First-principles data

Task: estimate the HSE06 result for Ca2O6WZn (I4/m, no. 87).
Answer: calculated E_g 4.55 eV

Task: estimate the PBEsol result for As6Cd4NPSn4 (P1, no. 1).
Answer: cell volume per atom 25.7 Å³ per atom

Q: What does r2SCAN give for Br3Cs (R-3m, no. 166)?
A: The electron effective mass m* is 1.55 m_0.

Task: estimate the PBEsol result for NiPt3 (P4/mmm, no. 123) (remark: not the ground state; doubtful).
Answer: E_MAE (easy axis > 0) 0.077 meV atom⁻¹ and magnetocrystalline anisotropy energy density (positive for an easy axis) 0.885 MJ/m³

Task: estimate the PET-MAD-S 1.6 (machine-learned potential) result for Ba2ZrSTe2Se (Immm).
Answer: formation enthalpy -2.00 eV/atom

When unstrained Ca2N2Ni (I4/mmm) is measured, the volume is 15.56 Å³/atom (297 K, diffraction).
Task: estimate the PBEsol result for Ca2N2Ni (C2/m, no. 12) (+1% uniaxial strain parallel to [010]).
Answer: cell volume per atom 14.7 Å³ per atom

Task: estimate the MACE-MPA-0 (machine-learned potential) result for NiRu3 (Pmm2, no. 25).
Answer: cell volume per atom 13.2 Å³ per atom

Q: What does HSE06 give for F4La2Se2Sr (I4/mmm, no. 139)?
A: The calculated minimum direct band gap is 2.193 eV.

Task: estimate the PBEsol result for InYS2 (Cmme).
Answer: formation enthalpy -1.26 eV/atom

Q: What does HSE06 give for K2CaPbI6 (Fm-3m) (on the lattice of K2CaPbBr6) (remark: doubtful)?
A: The electron effective mass m* is 0.29 m_0.

Task: estimate the PBEsol result for Al6CoNi2Pt3 (Pm, no. 6) (in the unit cell of CoNi2Cu3Al6).
Answer: total magnetic moment per atom 0.04 μ_B/atom

Q: What does PBEsol give for Se2SnTe3Zn4 (R3m, no. 160)?
A: The formation enthalpy is -0.27 eV/atom.

Q: What does PET-OMat-S (machine-learned potential) give for BaHgIn (C2/m, no. 12)?
A: The formation enthalpy is -0.49 eV/atom.

Task: estimate the PBEsol result for BrCl2Cs3 (P-6m2, no. 187) (+0.8% uniaxial strain parallel to [0001]) (remark: without LO-TO splitting).
Answer: highest optical phonon frequency at Γ 144 1/cm

Measurements on C26H12S8 (P-1) find a volume of 12.85 Å³/atom (113 K, diffraction).
Q: What does rVV10 give for C26H12S8 (P-1, no. 2)?
A: The cell volume per atom is 12.6 Å³ per atom.

Q: What does WC give for Si3As4 (P-43m)?
A: The cell volume per atom is 21.2 Å³ per atom.